DFT (PBE) run on TaLuN2F2 [P-4m2, No. 115] finished: lowest optical phonon at the zone centre (negative if imaginary) = 50.92 cm⁻¹
r2SCAN meta-GGA run on NiCoSi4 [P4/mmm, No. 123] finished: lowest optical phonon at the zone centre (negative if imaginary) = 194.5 cm⁻¹
EAM (force field) run on Ag7Pd [Pmm2, No. 25] finished: lowest optical phonon at the zone centre (negative if imaginary) = 50.41 cm⁻¹
PET-OMat-S (machine-learned potential) run on ZnCdS2 [R3m, No. 160], lattice fixed to that of CdZnSe2 finished: lowest optical phonon at the zone centre (negative if imaginary) = 59.15 cm⁻¹
DFT (PBEsol) run on GaIn3Sb4 [Cm, No. 8] finished: lowest optical phonon at the zone centre (negative if imaginary) = 31.82 cm⁻¹
WC run on Ag2PdO2 [Immm] finished: lowest optical phonon at the zone centre (negative if imaginary) = 33.74 cm⁻¹
DFT (PBE) run on hexagonal cadmium telluride [P6_3mc, No. 186], ε = +1.5% along [1-100], all other strain components zero finished: lowest optical phonon at the zone centre (negative if imaginary) = 27.74 cm⁻¹
GFN1-xTB (tight binding) run on Ge3Si2C [Cm, No. 8] finished: lowest optical phonon at the zone centre (negative if imaginary) = -39.87 cm⁻¹
DFT (PBE) run on Cs2GeI6 [Fm-3m, No. 225] finished: lowest optical phonon at the zone centre (negative if imaginary) = 12.96 cm⁻¹
CHGNet 0.3.0 (machine-learned potential) run on Be2Na2O3 [P2_1/c, No. 14], applied [001]–[010] shear of +1.12% finished: lowest optical phonon at the zone centre (negative if imaginary) = 112.2 cm⁻¹
MEAM (force field) run on MnCo2Ni [Pmma] finished: lowest optical phonon at the zone centre (negative if imaginary) = 137.9 cm⁻¹
PBEsol+D3 run on Cd4TeSe3 [P-43m], on the lattice of Hg4TeSe3 finished: lowest optical phonon at the zone centre (negative if imaginary) = 29.56 cm⁻¹
DFT (PBEsol) run on beta-MoGe2 [I4/mmm], -0.5% biaxial strain in the (001) plane finished: lowest optical phonon at the zone centre (negative if imaginary) = 195.8 cm⁻¹
GFN1-xTB (tight binding) run on hcp ruthenium [P6_3/mmc, No. 194], (0001) in-plane biaxial strain of -0.5% finished: lowest optical phonon at the zone centre (negative if imaginary) = 158.8 cm⁻¹
DFT (PBEsol) run on AlInP2 [P3m1, No. 156] finished: lowest optical phonon at the zone centre (negative if imaginary) = 71.94 cm⁻¹, mean electronic relative permittivity = 9.365, long-wavelength refractive index (mean over directions) = 3.060; vs experiment: AlInP2 (alloy, F-43m): refractive index 2.9251 (film, at 1735.21 nm, spectroscopic ellipsometry at 1.735 µm)
MACE-MPA-0 (machine-learned potential) run on PtCuAl4 [P4/mmm] finished: lowest optical phonon at the zone centre (negative if imaginary) = 50.32 cm⁻¹